Simulation summary

| compound | symmetry | case | observed | method | result |
|---|---|---|---|---|---|
| orthorhombic C2 Ho1 Ni1 | Amm2 | - | - | r²SCAN, for the best-conducting or the mean polarisation | photon energy for an interband contribution of 1 to the imaginary permittivity (light polarized along the best-conducting direction or polarization-averaged) 0.43 eV |
| tetragonal La1 Mn4 Si4 Y3 | P4mm | - | - | r²SCAN+rVV10 | volume per atom 19.9 Å³ per atom |
| wurtzite CdTe | P63mc | (10-10) facet | CdTe (F-43m): ionisation energy 5.8 eV | r²SCAN+rVV10 | ionization energy 5.54 eV |
| tetragonal Mn1 O6 Ru1 Sr2 | I4/m | double counting: fixed, bands: pbesol, kelvin: 300 | - | PBEsol+DMFT at 300 K with a fixed double counting, paramagnetic, with an assumed rate for phonons | paramagnetic ρ_DMFT(300 K) 401 uOhm cm; paramagnetic-state thermoelectric power at 300 K from dynamical mean-field theory -18.6 μV/K |
| orthorhombic Ag2 Ge1 S2 Te1 | Imm2 | - | - | r2SCAN | volumetric mass density 5.26 g/cm3; E_compound − E_competing phases 25 meV/atom; cohesive energy of the solid 3.19 eV per atom |
| tetragonal Cl1 Gd1 O1 | P4/nmm | - | - | HSE06 | calculated minimum direct energy gap 6.15 eV |
| monoclinic Ge1 K1 Se3 Tl1 | C2/m | - | - | r²SCAN+rVV10 | volume per atom 30.0 Å³ per atom |
| CuMg5O6 | C2/m | - | - | r²SCAN+U | G 103 GPa; modulus of elasticity 256 GPa |
| monoclinic B1 Er1 O3 | C2/c | (30-1) facet | - | r²SCAN+rVV10 | surface energy per unit area 1.24 J/m2 |
| K2AgP | Cmcm | - | - | r2SCAN | lattice thermal conductivity along the most conductive direction at 300 K (BTE, r2SCAN) 2.05 W/(m K) |
| trigonal Ca3 Ga3 O14 Sb1 Si2 | P321 | - | - | r²SCANh | total magnetic moment per atom 0.00 μB/atom |
| CdZnSe2 | P-4m2 | - | - | an independent-particle absorption spectrum (r²SCAN, shifted to HSE06's gap) | calculated absorption onset offset E_onset − Eg 0.05 eV |
| monoclinic Ba2 Cu2 O3 | C2/m | - | - | r2SCAN | total magnetic moment per atom 0.00 μB/atom |
| trigonal Pt2 Se3 Tl1 | P-3m1 | temperature: 300, mass of: Tl, mass: 300.0 | - | Boltzmann equation in r²SCAN, with Tl's mass set to 300 | off-diagonal share of the phonon thermal conductivity at 300 K from r2SCAN Boltzmann transport with one atomic species assigned a different mass 5.18 %; four-phonon contribution to the total scattering rate of heat-carrying phonons at 300 K with one element's mass modified (BTE, r2SCAN) 12.1 %; mean free path above which phonons carry half of the heat at 300 K (Boltzmann transport equation, r²SCAN, altered mass for one element) 28.2 nm; κL along a at 300 K (BTE, r2SCAN, one element's mass modified) 3.27 W/(m K); r2SCAN lattice thermal conductivity κ_lat in the b direction at 300 K from the Boltzmann transport equation with one element's mass altered 3.27 W/(m K); c-axis lattice thermal conductivity at 300 K from the Boltzmann transport equation in r2SCAN with the atomic mass of one element altered 0.37 W/(m K) |
| orthorhombic Ba1 N2 Si1 | Cmce | - | - | r²SCAN+rVV10 | lattice thermal conductivity along the most conductive direction at 300 K (BTE, r2SCAN) 10.58 W/(m K) |
| cubic Pt1 S1 Sb1 | P213 | - | - | r2SCAN | volume per atom 20.3 Å³ per atom |
| rhombohedral Sb1 Si1 Te3 | R-3 | gap: HSE06, wavelength: 589, thickness: 500 | band gap 0.6 eV (powder, optical absorption edge) | HSE06 (with r²SCAN's spin-orbit coupling added) | calculated electronic band gap Eg with SOC included 0.75 eV; calculated lowest direct gap minus fundamental gap (SOC included) 0.00 eV |
| Sr4Ti3O10 | I4/mmm | temperature: 300 | - | HSE06 | highest principal lattice thermal conductivity at 300 K from the Peierls–Boltzmann equation with the HSE06 hybrid functional 4.71 W/(m K); direction-averaged LTC in the isotopically pure limit at 300 K (phonon BTE at the HSE06 level) 3.81 W/(m K); 4ph share of the total scattering rate of heat-carrying phonons at 300 K (HSE06 phonon BTE) 18.0 %; MFP below which phonons contribute 50% of κ_lat at 300 K (HSE06, BTE) 1.8 nm; lattice contribution to the a-axis thermal conductivity at 300 K (HSE06 + BTE) 4.71 W/(m K); BTE-calculated LTC along the b axis at 300 K using HSE06 4.71 W/(m K) |
| tetragonal Be1 Hg4 Se5 | I-4 | - | - | r²SCANh | volume per atom 26.2 Å³ per atom |
| rhombohedral Fe5 Ga2 Si1 | R-3m | - | - | PBEsol | heat of formation -0.22 eV per atom |
| monoclinic In1 Mg2 N4 Sb1 | Pc | temperature: 300 | - | r2SCAN | lattice thermal conductivity κL in the c direction at 300 K from the phonon BTE with the r2SCAN functional 41.82 W/(m K) |
| tetragonal Al1 Ga1 Mg1 Te4 | I-4 | (102) facet | - | r2SCAN | surface energy per unit area 0.43 J/m2 |
| BaSrPb2O6 | Pmc21 | - | - | r2SCAN | κL along a at 300 K (BTE, r2SCAN) 2.27 W/(m K); κL along b at 300 K (r2SCAN, phonon BTE) 2.18 W/(m K); lattice thermal conductivity κL in the c direction at 300 K from the phonon BTE with the r2SCAN functional 2.24 W/(m K); phonon mean-free-path at a normalised accumulated thermal conductivity of 0.5 at 300 K (Peierls–Boltzmann equation, r²SCAN) 12.9 nm; average lattice thermal conductivity κL at 300 K without isotope scattering (Boltzmann transport equation, r2SCAN) 2.23 W/(m K); Γ_4ph/Γ_total of heat-carrying phonons at 300 K (r2SCAN, BTE) 13.3 % |
| tetragonal As1 In2 P1 | I-42d | - | - | HSE06+D3 | total magnetic moment per atom 0.00 μB/atom |
| Ni3Ga | Pm-3m | - | Ni3Ga (Pm-3m): saturation moment per atom 0.122 μB (doped with 1 at.% Fe; printed per Fe atom, magnetization) | r2SCAN | largest atomic magnetic moment 0.38 μ_B; saturation magnetisation μ_0M_s 0.25 T; abs(P(EF)) 59 %; energy of the lowest non-ferromagnetic order relative to the ferromagnetic state 29 meV per magnetic atom |
| Zr2CS MAX phase | P63/mmc | - | bulk modulus 186 GPa (MAX phase) | PBEsol | compression modulus 182 GPa |
| orthorhombic Ca2 Cu1 | Pnma | - | - | r2SCAN | transport spin polarization (negative if minority spins dominate) 0.00 %; lowest Drude plasma frequency in any crystal direction 3.03 eV; plasma frequency maximized over polarization directions 3.56 eV; resistivity scaling figure of merit ρ0 × λ 20.4 10⁻¹⁶ Ω m²; minimum ρλ over the transport axes 18.6 10⁻¹⁶ Ω m²; ρλ along the worst axis 24.0 10⁻¹⁶ Ω m² |
| rhombohedral Ca1 Ge3 Se4 | R3m | - | - | r²SCAN+rVV10 | heat of formation -0.71 eV per atom |
| Fe7Co | Im-3m | - | - | r²SCAN+rVV10 | heat of formation -0.06 eV per atom |
| monoclinic Ag1 Pb1 S3 Sb1 | P21/c | - | - | r2SCAN | G 13 GPa; modulus of elasticity 33 GPa |
| orthorhombic O1 Sb1 Sc2 | Pmmn | - | - | r²SCAN with the coupling to phonons | Sommerfeld constant γ from r2SCAN 5.16 mJ/(mol K²) |
| ZrGa3 | I4/mmm | - | - | r2SCAN | r2SCAN product λ⟨ω²⟩ of EPC constant and mean square phonon frequency 97 meV²; logarithmic average phonon frequency ω_log in r2SCAN 14.4 meV; Jd (clean limit) 0.00 MA/cm² |